Calculated properties

Fe2Ni5Pd5 in Pmm2, Pmm2 order with 67% unlike pairs by EAM (force field) → bulk modulus 157 GPa
tetragonal Rh₈Ru in I4/mmm, ε_biax = +1% in the (001) plane by DFT (r2SCAN) → volume 13.9 Å³/atom
triclinic C₁₂H₁₀CuN₁₂ in P1̄, ε_biax = +1.5% in the (001) plane by DFT (LDA) → magnetic moment 0.03 μB/atom
cubic Cu₃MoTe₄ in P4̄3m by DFT (PBEsol) → formation energy -0.05 eV/atom
Ru3Rh2Co2 in R-3m by DFT (r2SCAN) → density of states within about 0.2 eV of the Fermi level 1.145 states/eV per atom, spin polarisation near the Fermi level -14.51 %, largest spin moment on one atom 1.983 μB
triclinic Mo₂W in P1̄ by MS1 → theoretical band gap 0.00 eV
monoclinic CuNi₃Ir₃ in Cm by hybrid DFT (HSE06) (remark: doubtful: it includes the strain energy of another functional's geometry) → formation energy 0.15 eV/atom
Ag3Pd2Sn in C2 by hybrid DFT (HSE06) → theoretical band gap 0.00 eV
monoclinic Pb₂Zn₂Ba₃Si₂ in Cm by MACE-MPA-0 (machine-learned potential) → shear modulus (Hill average) 19.25 GPa, Young's modulus (Hill average) 48.93 GPa, Poisson's ratio (Hill average) 0.271, longitudinal speed of sound in a polycrystal 3.196 km/s, transverse speed of sound in a polycrystal 1.790 km/s, elastic Debye temperature 188.6 K
MoO2 in C2/m by DFT (r2SCAN) → volume 12.2 Å³/atom [experimental value: MoO2 (P21/c): volume 10.96 Å³/atom (diffraction)]
orthorhombic IrN₂ (iridium pernitride) in Pnnm by DFT (r2SCAN) → formation energy 0.36 eV/atom
orthorhombic Pd₄ZrHf₂Ge₂Si₂ in Immm by hybrid DFT (HSE06) → density of states within about 0.4 eV of the Fermi level 0.222 states/eV per atom
monoclinic Cu₄PtNi₃ in P2/m by optPBE-vdW → magnetic moment 0.03 μB/atom
orthorhombic Ni₃Co₂Mn₂ in Cmmm by DFT (PBEsol) (remark: not the ground state) → magnetic moment 1.13 μB/atom
tetragonal FeRh₄La₂Sb₃ in P4̄m2 by DFT (PBEsol) → lowest optical phonon at the zone centre (negative if imaginary) 61.19 cm⁻¹
rhombohedral InCa₈N₄ in R3̄m by PET-OMat-S (machine-learned potential) → lowest optical phonon at the zone centre (negative if imaginary) 34.26 cm⁻¹